Computed values

* ordered HfIrCoIn0.5Ga0.5 in P-4m2: PBEsol volume 15 Å³/atom
* ScHf3C2Te2 in P-6m2: PET-MAD-S 1.6 (machine-learned potential) transverse speed of sound in a polycrystal 3.123 km/s, elastic Debye temperature 394.6 K
* HfV3C3Si in R3m: MACE-MPA-0 (machine-learned potential) shear modulus (Hill average) 96.43 GPa, Young's modulus (Hill average) 249.1 GPa, elastic constant C11 344.5 GPa, elastic constant C12 124.4 GPa, elastic constant C13 134.4 GPa, elastic constant C33 316.5 GPa
* Mg4ScAlO7 in P63/mmc: r²SCAN volume 11 Å³/atom
* Y4AsC2Se in P2/m: PET-MAD-S 1.6 (machine-learned potential) volume 20 Å³/atom
* CaPtGa6 in P4/mmm: HSE06 density of states within about 0.2 eV of the Fermi level 0.224 states/eV per atom
* C18H12F4 in P-1: HSE06+D3(BJ) computed band gap 2.3 eV
* Cu2ZnSnS4 in I-4, -3.6% uniaxial strain along [110]: revM06 computed smallest direct gap 3.128 eV
* Mg3FeO4 in Cmmm: PET-OMat-S (machine-learned potential) (remark: not the ground state) bulk modulus 142 GPa [measured: Mg3FeO4 (alloy, Fm-3m): bulk modulus 162 GPa (X-ray diffraction in a diamond anvil cell at 300 K)]
* Ti2NiAl3 in R-3m: r²SCAN bulk modulus 139 GPa
* MgTeMoO6 in P21212: rev-vdW-DF2 volume 13 Å³/atom [measured: volume 13.12 Å³/atom (296 K, diffraction)]
* Ge5SSe2Te2 in R-3m, at 1 GPa: r²SCAN (remark: doubtful: the gap is so narrow that the bands may be crossed or inverted) computed band gap 0.0 eV
* 3R-LaCuO2, (10-10)-plane biaxial strain: +1.6%, cell clamped out of plane: HSE06 computed band gap 3.9 eV
* Tl3AsSeS2 in Cm: r2SCAN+rVV10 lattice constant a 7.135 Å, lattice constant b 10.10 Å, lattice constant c 6.007 Å, density 7.197 g/cm³, mean distance to the nearest neighbour 2.603 Å, β of the conventional cell 117.6 °
* Cd2MnPN4 in Fmm2: r2SCAN-L largest spin moment on one atom 3.493 μB
* MgZn3Hg2S6 in P1: TASK computed smallest direct gap 2.580 eV
* UBi2O6 in P-3m1: mTASK hole mass (harmonic mean over directions) 1.351 m_e
* HfZr2SiC4 in P3m1, P = 10 GPa: TASK electron effective mass 0.51 m_e
* Y4GaAlN6 in C2/m: PBEsol formation energy -1.3 eV/atom
* V3Ag in Pm-3m: PBEsol volume 14 Å³/atom
* Pd6AuCu2Sn3 in Pmmm, (010)-plane biaxial strain: -2.25%, cell clamped out of plane: SevenNet-0 (machine-learned potential) energy relative to the unstrained cell 16.13 meV/atom, mean in-plane stress, positive in tension -7.509 GPa
* L12 Fe3Ga in Pm-3m, -2.25% uniaxial strain along [111], other dimensions held: WC magnetic moment 1.6 μB/atom
* PbZrPI in R3m: r²SCAN formation energy -0.6 eV/atom
* vacancy-ordered double perovskite Rb2PtCl6 in Fm-3m, +0.5% biaxial strain in the (001) plane: evGW0@r2SCAN computed band gap 4.8 eV